In the lab, unstrained GaN (P63mc) shows a volume of 11.52 Å³/atom (diffraction).
Task: estimate the WC result for wurtzite GaN (space group P63mc) (+3% biaxial strain in the (10-10) plane).
Answer: mean atomic volume 12.0 Å³/atom

Q: What does r²SCAN give for Ti2Al (space group P6_3/mmc, hexagonal)?
A: The intrinsic resistivity at 300 K is 56.2 micro-ohm cm.

Task: estimate the r²SCAN result for Sr2ZnGa3 (space group Pmm2, orthorhombic).
Answer: density of states within about 0.2 eV of the Fermi energy 0.563 states/eV per atom, orientationally averaged unscreened plasma frequency 4.149 eV and ⟨ρλ⟩ (orientational average) 17.31 10⁻¹⁶ Ω m²

Q: What does r2SCAN+D4 give for Cs2MgH4 (space group I4/mmm, tetragonal)?
A: The formation enthalpy is -0.37 eV/atom.